{"compound": "monoclinic CdZnW₂O₈", "space_group": "P2, monoclinic", "method": "MACE-MPA-0 (machine-learned potential)", "remark": "without LO-TO splitting", "top optical phonon [cm⁻¹]": 844}
{"compound": "AsSb", "space_group": "R3m", "method": "GGA-PBE", "theoretical band gap [eV]": 0.00, "experiment": "band gap 0 eV (metallic, no gap)"}
{"compound": "zinc-blende aluminium antimonide", "method": "PET-MAD-S 1.6 (machine-learned potential)", "remark": "without LO-TO splitting", "top optical phonon [cm⁻¹]": 305, "experiment": "highest zone-centre phonon 319 cm⁻¹ (infrared reststrahlen reflectivity)"}
{"compound": "Ga4Sb3P", "space_group": "P-43m", "method": "GGA-PBE", "lattice constant a [Å]": 6.037, "density [g/cm³]": 5.095, "mean distance to the nearest neighbour [Å]": 2.542}